DFT results

## La4Al3O10 (#139), C_O (site 3 of 4), 10% C
HISS results
near-Fermi-level density of states (DOS, window half-width ≈ 0.4 eV): 0.116 states/eV per atom

## La3RhIn3Si2 (#157), Al_In, 1 in 9
PET-OMat-S (machine-learned potential) results
substitutional energy: -0.1 eV

## TaMo3S7Te (#156)
r²SCAN+rVV10 results
near-Fermi-level density of states (DOS, window half-width ≈ 0.4 eV): 0.220 states/eV per atom

## RbKOsO2F4 (#8)
SevenNet-0 (machine-learned potential) results
isotropic shear modulus μ (Hill approximation): 12.36 GPa
Hill-averaged Young's modulus: 31.95 GPa
maximum phonon frequency at Γ (simulation cell): 907.5 cm⁻¹
K2OsO2F4–Rb2OsO2F4 mixing energy (C2/m endmembers as reference): 1.803 meV/atom
Poisson's ratio from the Hill-averaged bulk and shear moduli: 0.292
vL (polycrystal): 2.982 km s⁻¹

## Heusler alloy TiRu2Ge
PBEsol results
remark: doubtful
near-Fermi-level density of states (DOS, window half-width ≈ 0.2 eV): 0.045 states/eV per atom

## Ge (P43212), Pd substituting for Ge (site 1 of 2), 1 in 48
SevenNet-l3i5 (machine-learned potential) results
substitutional energy: 0.1 eV

## Mn2Ga2Ge (P-3m1)
HISS results
near-Fermi-level density of states (DOS, window half-width ≈ 0.4 eV): 0.338 states/eV per atom
spin polarisation of the electronic states near the Fermi level: -14.78 %
highest spin magnetic moment among all atomic sites: 3.871 Bohr magnetons

## SrPd4Si (Pmma), Ba substituting for Sr, 1 in 4
PBEsol+SOC results
substitutional energy: 0.3 eV

## Hf3ZrRe8 (#156)
AM05 results
remark: doubtful: it includes the strain energy of another functional's geometry
HfRe2–ZrRe2 mixing energy (P63/mmc endmembers as reference): 0.037 meV/atom

## Co2Al2Ge (#164), neutral Co_i, 30-atom cell
PBEsol results
near-Fermi-level density of states (DOS, window half-width ≈ 0.4 eV): 0.529 states/eV per atom

## Rb2CuBr3 (Pnma)
HSE06 results
theoretical maximum gap around the Fermi energy: 3.557 eV
theoretical energy separation between the highest filled and lowest empty states: 3.557 eV

## InGaAl3P5 (Imm2), (010) surface, 7.8 Å film
HSE06 results
E_vac − E_CBM: 4.0 eV

## AgZn2Ga (#160), In_Zn (site 1 of 2), 12.5% In
r2SCAN results
near-Fermi-level density of states (DOS, window half-width ≈ 0.4 eV): 0.298 states/eV per atom

## IrCuAl2 (#67), Ga_Al (14-fold site), 1 in 24
PBEsol results
substitutional energy: 0.7 eV

## Pt5NiGeSi2 (#119), (100) surface, 7.8 Å film
r2SCAN results
remark: doubtful
near-Fermi-level density of states (DOS, window half-width ≈ 0.2 eV): 0.410 states/eV per atom

## Mg3Zn2Sn (#123), (110) surface, 11.7 Å film
r²SCAN+SOC results
remark: doubtful: it includes the strain energy of another functional's geometry
surface energy σ: 0.7 J/m²

## Ba2BiTaO6 (R-3), neutral Ta-on-Bi antisite, 40-atom cell, from the pure elements
r2SCAN results
formation energy E_f: -1.9 eV

## La2SiO5 (P21/c)
HSE06 results
a: 9.284 Å
cell length b: 7.685 Å
c-axis length: 6.977 Å
observed: a = 9.332, b = 7.509, c = 7.033 Å (monoclinic X1, 298 K, P21/c setting, powder XRD, on the paper's own axes)

## HfAuCuZn (#216)
PBEsol results
near-Fermi-level density of states (DOS, window half-width ≈ 0.2 eV): 0.353 states/eV per atom
mean magnitude of the group velocity on the Fermi surface: 5.958 10⁵ m/s
isotropic shear modulus μ (Hill approximation): 26.37 GPa
Hill-averaged Young's modulus: 74.83 GPa
C11: 164.0 GPa
C12: 147.9 GPa

## CaSn2 (R-3m)
r2SCAN results
near-Fermi-level density of states (DOS, window half-width ≈ 0.2 eV): 0.176 states/eV per atom
mean magnitude of the group velocity on the Fermi surface: 4.404 10⁵ m/s

## Fr2PdH6 (#225), (110) surface, 12.8 Å film
HSE06 results
surface energy σ: 0.1 J/m²

## CaVGe3 (#194)
LDA results
near-Fermi-level density of states (DOS, window half-width ≈ 0.2 eV): 0.388 states/eV per atom

## Ga4TeSeS2 (#8)
HLE16 results
strong-absorption onset (α = 10 μm⁻¹): 3.174 eV
reflectivity at 589 nm: 22.78 %
refractive index at 589 nm: 2.824
Im(ñ) at 589 nm: 0.083
refractive index at 193 nm: 2.023
Im(ñ) at 193 nm: 2.044

## YAuAgIn (#216), (110) surface, 4.9 Å film
PBEsol results
work function: 3.9 eV